In experiments on Li1 N3 Si2 (Cmc21), the band gap is 6.4 eV (powder). DFT-r2SCAN gives Li1 N3 Si2 (Cmc21, No. 36) a computed band gap of 5.75 eV.

DFT-HSE06 gives As1 H2 O10 P1 Zn4 (P1, No. 1) a computed band gap of 4.78 eV.

DFT-HSE06 predicts that the (10-10) face of Al6 As5 P1 (P31m, No. 157) (18.1-Å-thick slab) has a computed band gap of 2.19 eV.

DFT-HSE06 gives ZrTiN2Cl2 (Pmm2) a computed band gap of 2.06 eV.

Measurements on bulk CdSe (hexagonal, P63mc) find a band gap of 1.74 eV. HSEsol gives the (10-10) surface of wurtzite CdSe (P63mc) (3.7 Å film) a computed band gap of 2.67 eV.

SCAN predicts that Sn2GeSeTe2 (P3m1) has a computed band gap of 0.20 eV.

DFT-PBEsol gives the (100) face of lautite (CuAsS) (Pnma, No. 62) (5.6-Å-thick slab) a computed band gap of 0.35 eV.

In experiments on bulk NaSbO3 (ilmenite, R-3), the band gap is 3.6 eV. DFT-r2SCAN predicts that the (11-20) face of brizziite (NaSbO3) (10.7-Å-thick slab) has a computed band gap of 2.70 eV.